We ran DFT-PBEsol on orthorhombic AuInPd₂ [#25] and found that its Poisson's ratio (Hill average) is 0.391, its longitudinal speed of sound in a polycrystal is 3.926 km/s, its transverse speed of sound in a polycrystal is 1.664 km/s and its elastic Debye temperature is 220.2 K.
When Ta2FeCoPt4 [Cmmm] (on the lattice of Ta2FeCoNi4) is calculated with PET-OMat-S (machine-learned potential), the lowest optical phonon at the zone centre (negative if imaginary) is 79.12 cm⁻¹.
When orthorhombic Cd₂MgSe₂Te [#44] is calculated with DFT-PBEsol, the volume is 29.5 Å³ per atom.
When orthorhombic CdMg₃Te₄ [#25] is calculated with GW (G₀W₀@HSE06), the computed smallest direct gap is 3.313 eV. In the lab, CdMg3Te4 (alloy, F-43m) shows a band gap of 2.8 eV (film).